DFT results

## SrSi6N8 [Imm2], C substituting for N (site 1 of 3), 12.5% C
PBEsol results
calculated widest band gap in the vicinity of the Fermi level: 1.926 eV
calculated HOMO-LUMO gap: 0.341 eV
experimental value: undoped SrSi6N8 (Imm2): band gap 3.6 eV (powder, diffuse reflectance edge)

## AlIn6PAs6 [No. 1], neutral point defect V_In (site 5 of 6), 28-atom cell, from the pure elements
r2SCAN results
formation enthalpy: 4.0 eV

## Si3C [No. 44], point defect P_Si (site 3 of 3), 1 in 24
GFN1-xTB (tight binding) results
average DOS within approximately ±0.4 eV of the Fermi level: 0.179 states/eV per atom

## GaAlY2O6 [No. 146]
r2SCAN results
Debye temperature ΘD from the average sound velocity: 587.2 K

## MgTe, (10-10) surface slab, about 7 Å thick, with Se for the outermost Te
PBE results
CBM depth below vacuum: 4.0 eV

## SnGe2 [No. 164], point defect Al_Sn, 1 in 8
LDA results
remark: doubtful
average DOS within approximately ±0.4 eV of the Fermi level: 0.140 states/eV per atom

## CsHSO4 [No. 14], point defect F_O (site 3 of 4), 1 in 16
PBE results
total spin moment ms of the cell: 1 μB

## RhMo [No. 166], neutral point defect Rh_Mo, under -1% of biaxial strain in the (0001) plane ({111} on the underlying cubic axes), 32-atom cell, Mo-rich
WC results
remark: doubtful: it includes the strain energy of another functional's geometry
formation enthalpy: -0.5 eV

## Ta2BP, (11-20) surface slab, about 8 Å thick (on the ordered crystal's own axes), with Al for the outermost B
r²SCAN+SOC results
workfunction: 4.7 eV

## InSbSeTe2 [No. 160], two-dimensional (2D) nanosheet, 1 layer
PBE+D3(BJ) results
remark: doubtful
ionization potential (IP): 4.8 eV

## Cu3Ni2, (001) surface slab, about 13 Å thick ({110} on the underlying cubic axes), with Pt for the outermost Ni
PBE results
workfunction: 5.3 eV

## MoVN2 [No. 187], (11-20) surface plane, 7.1 Å film
PBEsol results
surface energy per unit area: 2.4 J/m^2

## YSn3 [Pm-3m], (111) surface, 8.0 Å film
r²SCAN+rVV10 results
remark: doubtful: it includes the strain energy of another functional's geometry
surface energy per unit area: 0.5 J/m^2

## Co2Fe3 [No. 69]
PET-OMat-S (machine-learned potential) results
remark: without LO-TO splitting
maximum zone-center phonon frequency (no LO-TO splitting): 288 cm⁻¹

## face-centered tetragonal In, (100) surface plane, 10.1 Å film
LDA results
average DOS within approximately ±0.2 eV of the Fermi level: 0.545 states/eV per atom

## 4H hexagonal Ag, point defect In_Ag (site 1 of 2), 1 in 36
PBE results
remark: doubtful
average DOS within approximately ±0.4 eV of the Fermi level: 0.227 states/eV per atom